Calculations on NbVC2 (R-3m) with PBE yield an electronic density of states near the Fermi level (within about 0.2 eV) of 0.447 states/eV per atom and an average band velocity magnitude at E_F of 4.700 10⁵ m/s.
With HSE06@PBE, we obtain for a two-dimensional (2D) nanosheet of GST124 (GeSb₂Te₄) (remark: doubtful) an ionization energy of 5.17 eV.
Calculations on orthorhombic tridymite (silica) (C222₁) (-1.2% uniaxial strain along [100]) with Tersoff (force field) yield a strain energy of 0.502 meV atom⁻¹ and a uniaxial stress σ (positive in tension) of -0.864 GPa.
With PBE0@PBE, we obtain for alpha-cesium fluorosulfite a calculated E_g of 7.05 eV.
With PBE, we obtain for CdZn₃Te₄ (P3m1) a theoretical density of 5.460 g/cc, an average nearest-neighbor distance of 2.698 Å, a unit-cell edge length a of 4.435 Å, a lattice parameter c of 14.62 Å and an average distance from the Te site to its 4 nearest neighbors of 2.726 Å.
Calculations on Zr₂Ge₂PBr (P4mm) with PET-MAD-S 1.6 (machine-learned potential) yield a C44 of 68.38 GPa, a Poisson's ratio (Voigt–Reuss–Hill average) of 0.241, a longitudinal wave speed c_L in a polycrystal of 5.402 km/s, a polycrystalline transverse sound velocity of 3.154 km/s and a Debye temperature from elastic constants of 390.3 K.
Calculations on Hf₂ZrV₂O₁₀ (R3m) with PET-OMat-S (machine-learned potential) (remark: without LO-TO splitting) yield a highest optical phonon frequency at Γ of 597 1/cm.
Experimentally, unstrained TiO2 (P42/mnm) has a volume of 10.41 Å³/atom (diffraction). Calculations on TiO2-II (Pbcn) (-1% uniaxial strain along [001]) with GFN1-xTB (tight binding) yield a volume per atom of 9.1 Å^3/atom.
Calculations on WCrGe2Si2 (Amm2) (-1% biaxial strain in the (100) plane) with r2SCAN yield a calculated E_g of 0.00 eV.
As measured, GeO2 (P42/mnm) has a band gap of 4.68 eV (rutile, 10 K, optical absorption). Calculations on rutile germanium dioxide with HSE06@PBE yield a calculated E_g of 3.42 eV.
Calculations on CuAu-I ordered InGaAs₂ (-0.8% biaxial strain in the (001) plane) with r2SCAN yield a strain energy of 1.065 meV atom⁻¹ and an average in-plane stress (tensile positive) of -0.806 GPa.
Calculations on AgAsF₄ (Cmmm) with PBE yield an electron band mass of 0.95 m₀.